Calculated properties

Task: estimate the r2SCAN result for KMgBiI6 [P312] (+0.5% biaxial strain in the (0001) plane).
Answer: V/N 44.5 Å³/atom

Task: estimate the LDA result for fct CoPt.
Answer: V/N 12.6 Å³/atom
Experimentally, it has a volume of 13.34 Å³/atom (diffraction).

Task: estimate the PBEsol result for trigonal SrCoGaO₆ [P312].
Answer: V/N 12.8 Å³/atom

Task: estimate the PBEsol result for P2O2Se [I4/mmm].
Answer: V/N 12.2 Å³/atom

Q: What does PET-OMat-S (machine-learned potential) give for rocksalt zirconium mononitride?
A: The V/N is 12.1 Å³/atom.
Experiment gives ZrN (Fm-3m) a volume of 11.99 Å³/atom (diffraction).

Q: What does r2SCAN give for orthorhombic CaCoIn [Pnma] (remark: doubtful: a missing or small moment may come from starting with too little spin, or none)?
A: The V/N is 20.7 Å³/atom.

Q: What does EAM (force field) give for monoclinic FeCo₆Pt₇ [C2/m] (+3% (001) biaxial strain)?
A: The V/N is 13.1 Å³/atom.

Task: estimate the r2SCAN result for orthorhombic LaRu₂Ga [Cmcm].
Answer: V/N 19.9 Å³/atom

Task: estimate the HSE06+D3(BJ) result for orthorhombic TaSe₅ [Cmcm] (P = 1.5 GPa).
Answer: V/N 22.2 Å³/atom

Q: What does r2SCAN give for monoclinic W₆Si₃C₂N [P2]?
A: The V/N is 13.0 Å³/atom.

Q: What does r2SCAN give for trigonal GeSi₁₀C₅ [P3m1] (P = 12 GPa)?
A: The V/N is 11.8 Å³/atom.

Task: estimate the MACE-MPA-0 (machine-learned potential) result for trigonal In₂AlAs₂Sb [P-3m1].
Answer: V/N 23.5 Å³/atom

Task: estimate the LAK result for hexagonal ordered GaSb₀.₂₅As₀.₇₅ [P6₃mc].
Answer: V/N 25.5 Å³/atom

Q: What does PET-OMAD-S (machine-learned potential) give for tetragonal Sr₂Ca₂Sb₂S [I4/mmm]?
A: The V/N is 31.9 Å³/atom.

Task: estimate the PBEsol result for rhombohedral Fe₃Ni₅ [R-3m] (P = 2.5 GPa).
Answer: V/N 10.5 Å³/atom

Q: What does r2SCAN give for monoclinic CsRbAgBi [P2₁/m]?
A: The V/N is 42.0 Å³/atom.